DFT results

NbPt<sub>2</sub> (#227) by HSE12 (remark: without LO-TO splitting) -> highest Γ-point phonon frequency 308 cm⁻¹
GeS<sub>2</sub> (#43), applied [001]–[010] shear of +1.5% by DFT (r2SCAN) (remark: without LO-TO splitting) -> highest Γ-point phonon frequency 434 cm⁻¹
MgCdGe2P4 (I-4) by PET-MAD-S 1.6 (machine-learned potential) (remark: without LO-TO splitting) -> highest Γ-point phonon frequency 374 cm⁻¹
LaRh<sub>2</sub>B<sub>2</sub>O (#139), applied [110]–[001] shear of +3% by DFT (r2SCAN) (remark: without LO-TO splitting) -> highest Γ-point phonon frequency 607 cm⁻¹
chalcopyrite ZnSnN2 (I-42d), +1% biaxial strain in the (001) plane by AM05 (remark: without LO-TO splitting) -> highest Γ-point phonon frequency 619 cm⁻¹
AuCuHgSiS<sub>4</sub> (#82) by PET-MAD-S 1.6 (machine-learned potential) (remark: without LO-TO splitting) -> highest Γ-point phonon frequency 476 cm⁻¹
ordered Hg<sub>0.75</sub>Zn<sub>0.25</sub>Te (#38), under 2 GPa pressure by Stillinger-Weber (force field) (remark: without LO-TO splitting) -> highest Γ-point phonon frequency 264 cm⁻¹
MgNb<sub>2</sub>O<sub>6</sub> (#12) by SevenNet-0 (machine-learned potential) (remark: without LO-TO splitting) -> highest Γ-point phonon frequency 834 cm⁻¹ [measured: MgNb2O6 (Pbcn): highest zone-centre phonon = 906.8 cm⁻¹ (powder, doped, Raman)]